First-principles data

compound & symmetry & system & method & remark & result & measured \\
\hline
defect chalcopyrite CdAl$_{2}$Se$_{4}$ & - & neutral Cd self-interstitial, 35-atom host supercell & r2SCAN & - & largest shift of a host atom 0.318 Å & - \\
B1 InSe & - & (110) face, 6.3 Å thick film & r2SCAN & doubtful & density of states within about 0.2 eV of the Fermi level 0.322 states/eV per atom & - \\
wurtzite InSb & - & (11$\bar{2}$0) face, 4.6 Å thick film & PBEsol & - & surface energy 0.36 J/m2 & - \\
CdZn4Se5 & I-4m2 & - & optB88-vdW & - & volume 25.0 Å³/atom & - \\
WTiO$_{4}$ & No. 65 & (010) face, 10.3 Å thick film & PBEsol & - & surface energy 0.93 J/m2 & - \\
KZnBi & No. 129 & neutral Zn-site vacancy, 24-atom host supercell & r2SCAN & - & mean outward shift of the defect site's first shell of neighbours -0.029 Å; largest shift of a host atom 0.107 Å & - \\
HfN & No. 194 & (10$\bar{1}$0) face, 10.8 Å thick film & PBEsol & - & density of states within about 0.2 eV of the Fermi level 0.381 states/eV per atom & - \\
LiAg2Au & Fmmm & - & PBE & - & density of states within about 0.4 eV of the Fermi level 0.275 states/eV per atom; energy of mixing from LiAg3 and LiAu3 in the I4/mmm structure -33.35 meV/atom & - \\
hexagonal Ti₂MoCN₂ & P6̄m2 & O_N defect, 1 in every 8 substituted & PBEsol & - & density of states within about 0.4 eV of the Fermi level 0.587 states/eV per atom & - \\
Pb5SeTe4 & R-3m & - & PBE & - & theoretical band gap 0.67 eV & - \\
ordered CoAl$_{0.5}$Ga$_{0.5}$ & No. 123 & - & PET-OMat-S (machine-learned potential) & - & energy of mixing from CoGa and CoAl in the Pm-3m structure -0.585 meV/atom & - \\
InGa3P4 & Cm & (010) surface, 3.9 Å film & PBE0@PBE & - & ionization potential 6.31 eV & - \\
RbInTe2 & - & (101) film, about 8 Å thick, with Au for the outermost Rb & PBEsol & - & ionization potential 5.25 eV & - \\
ordered Ca$_{0.5}$Sr$_{0.5}$F$_{2}$ & No. 166 & (11$\bar{2}$0) face, 4.0 Å thick film & PBE+D3(BJ) & - & surface energy 0.74 J/m2 & - \\
Nb$_{2}$VCN$_{2}$ & No. 139 & neutral C-site vacancy, 30-atom host supercell & r2SCAN & - & mean outward shift of the defect site's first shell of neighbours -0.105 Å; largest shift of a host atom 0.118 Å & - \\
TaGa2Al & - & (100) film, about 8 Å thick, with Tl for the outermost Al & PBE & - & work function 4.14 eV & - \\
CSi$_{7}$ & No. 160 & (11$\bar{2}$0) face, 7.3 Å thick film & LDA & - & theoretical band gap 0.00 eV & - \\
Ru$_{3}$Rh & No. 63 & (001) face, 6.5 Å thick film & PBE & - & work function 5.08 eV & - \\
ScInN2 & P4/mmm & (110) surface, 11.3 Å film & LDA & - & mean distance to the nearest neighbour 2.214 Å; distance between the film's outermost nuclei 9.133 Å; shortest distance between two atoms 2.143 Å & - \\
ordered In$_{0.5}$Ga$_{0.5}$S$_{0.5}$Se$_{0.5}$ & No. 186 & - & MACE-MPA-0+D3(BJ) (machine-learned potential) & - & shear modulus (Hill average) 22.96 GPa; Young's modulus (Hill average) 57.17 GPa; elastic constant C11 86.77 GPa; elastic constant C12 28.62 GPa; elastic constant C13 13.96 GPa; elastic constant C33 59.64 GPa & - \\
AlCu & No. 166 & (11$\bar{2}$0) face, 5.5 Å thick film & LDA & - & work function 4.20 eV & - \\
ordered PbS$_{0.5}$Se$_{0.5}$ & No. 166 & - & HSE06 & - & theoretical widest gap near the Fermi level 1.072 eV; theoretical gap between filled and empty levels 1.072 eV & PbS0.5Se0.5 (alloy, Fm-3m): band gap = 0.33 eV (300 K) \\
ordered Sc$_{0.5}$In$_{0.25}$Al$_{0.25}$N & No. 119 & - & r2SCAN & - & lattice constant a 4.499 Å; lattice constant c 8.776 Å & - \\
Ag & No. 166 & (0001) face, 7.1 Å thick film & vdW-DF-cx & doubtful & work function 4.69 eV & Ag (Fm-3m): work function = 4.52 eV \\